DFT results

- Pb2ZnI6 (#162), on the lattice of Pb2CdI6: PET-OMAD-S+D3(BJ) (machine-learned potential) (remark: without LO-TO splitting) highest zone-center phonon frequency 128 cm⁻¹
- In2Al5As4P3 (#160): r²SCAN (remark: without LO-TO splitting) highest zone-center phonon frequency 444 cm⁻¹
- CaO (#194): PBEsol (remark: without LO-TO splitting) highest zone-center phonon frequency 522 cm⁻¹ [experiment: CaO (Fm-3m): highest zone-centre phonon = 295 cm⁻¹ (infrared dielectric response)]
- RbGaTe2 (#140): BEEF-vdW (remark: without LO-TO splitting) highest zone-center phonon frequency 202 cm⁻¹
- Ba2HgGe (#225), on the lattice of Sr2HgGe: PBEsol (remark: without LO-TO splitting) highest zone-center phonon frequency 130 cm⁻¹
- rock-salt PbSe (Fm-3m), +6.75% shear strain between [110] and [001]: LDA (remark: without LO-TO splitting) highest zone-center phonon frequency 73 cm⁻¹ [experiment: unstrained PbSe (NaCl type, Fm-3m): zone-centre TO phonon = 44 cm⁻¹ (77 K)]
- CrN2 (#187): WC (remark: without LO-TO splitting) highest zone-center phonon frequency 1157 cm⁻¹
- SrCu4P2 (#166): PET-OMat-S (machine-learned potential) (remark: without LO-TO splitting) highest zone-center phonon frequency 299 cm⁻¹